DFT results

When ScBiMn2O6 (R3) is calculated with DFT-PBE, the ρ_calc is 6.424 g/cm3, the ⟨d_NN⟩ is 2.012 angstrom, the lattice parameter a is 5.371 angstrom, the unit-cell parameter c is 14.27 angstrom and the first-shell ⟨d⟩ at the Mn site is 2.078 angstrom.
When WSnS4 (P-3m1) is calculated with PBE+D3(BJ), the ρ_calc is 6.088 g/cm3, the ⟨d_NN⟩ is 2.501 angstrom, the lattice parameter a is 3.362 angstrom, the unit-cell parameter c is 24.01 angstrom and the mean distance between the tin site and the 6 closest atoms is 2.545 angstrom.
As measured, InP (F-43m) has a density of 4.78 g/cm³ (single crystal, 298 K). We ran DFT-PBE on InP (Immm) and found that its ρ_calc is 5.695 g/cm3, its ⟨d_NN⟩ is 2.768 angstrom, its lattice parameter a is 3.903 angstrom, its lattice parameter b is 3.926 angstrom, its unit-cell parameter c is 5.548 angstrom and its mean distance between the phosphorus site and the 8 closest atoms is 3.053 angstrom.
When WMoO6 (P4mm) is calculated with DFT-PBEsol, the ρ_calc is 5.600 g/cm3 and the ⟨d_NN⟩ is 1.811 angstrom.
Experimentally, In2Si2O7 (C2/m) has a density of 5112 kg/m³ and a = 6.626, b = 8.604, c = 4.707 Å (single crystal, 300 K, single-crystal X-ray diffraction, on the paper's own axes). We ran DFT (r2SCAN) on In2Si2O7 (C2/m) and found that its ρ_calc is 4.991 g/cm3, its ⟨d_NN⟩ is 1.717 angstrom, its lattice parameter a is 6.657 angstrom, its lattice parameter b is 8.648 angstrom, its unit-cell parameter c is 4.716 angstrom and its lattice angle β of the conventional cell is 102.8 degrees.
Experimentally, Sn3N4 (γ, spinel, Fd-3m) has a density of 7.42 g/cm³. When β-Sn3N4 is calculated with DFT-PBEsol, the ρ_calc is 5.897 g/cm3, the ⟨d_NN⟩ is 2.030 angstrom, the lattice parameter a is 8.832 angstrom, the unit-cell parameter c is 3.436 angstrom and the mean distance between the tin site and the 4 closest atoms is 2.040 angstrom.
In the lab, Ba2OsInO6 (Fm-3m) shows a = 8.224 Å (295 K, powder X-ray diffraction). We ran DFT (r2SCAN) on Ba2OsInO6 (Fm-3m) (remark: not the ground state) and found that its ρ_calc is 8.031 g/cm3, its ⟨d_NN⟩ is 2.177 angstrom, its lattice parameter a is 8.237 angstrom and its mean distance between the indium site and the 6 closest atoms is 2.148 angstrom.
When TaNbO4 (P-3m1) is calculated with PBE+D3(BJ), the ρ_calc is 7.444 g/cm3, the ⟨d_NN⟩ is 2.076 angstrom, the lattice parameter a is 3.039 angstrom, the unit-cell parameter c is 18.84 angstrom and the mean distance between the oxygen site and the 3 closest atoms is 2.076 angstrom.
We ran DFT-PBEsol on SrCaHf2O6 (P4/mmm) and found that its ρ_calc is 7.075 g/cm3, its ⟨d_NN⟩ is 2.206 angstrom, its lattice parameter a is 4.085 angstrom, its unit-cell parameter c is 8.168 angstrom and its mean distance between the hafnium site and the 6 closest atoms is 2.042 angstrom.
We ran DFT-PBEsol on BiAs3Se2Te4 (Imm2) and found that its ρ_calc is 7.022 g/cm3, its ⟨d_NN⟩ is 2.874 angstrom, its lattice parameter a is 4.101 angstrom, its lattice parameter b is 5.977 angstrom, its unit-cell parameter c is 21.27 angstrom and its mean distance between the arsenic site and the 6 closest atoms is 2.928 angstrom.
We ran DFT (r2SCAN) on Al3AsSb2 (Cm) and found that its ρ_calc is 4.064 g/cm3, its ⟨d_NN⟩ is 2.551 angstrom, its lattice parameter a is 7.362 angstrom, its lattice parameter b is 12.76 angstrom, its unit-cell parameter c is 7.368 angstrom and its lattice angle β of the conventional cell is 109.4 degrees.
In the lab, CoPt (P4/mmm) shows a density of 15.5 g/cm³. We ran DFT-PBEsol on CoPt (Imm2) and found that its ρ_calc is 16.31 g/cm3, its ⟨d_NN⟩ is 2.572 angstrom, its lattice parameter a is 3.716 angstrom, its lattice parameter b is 3.764 angstrom, its unit-cell parameter c is 14.79 angstrom and its mean distance between the cobalt site and the 12 closest atoms is 2.619 angstrom.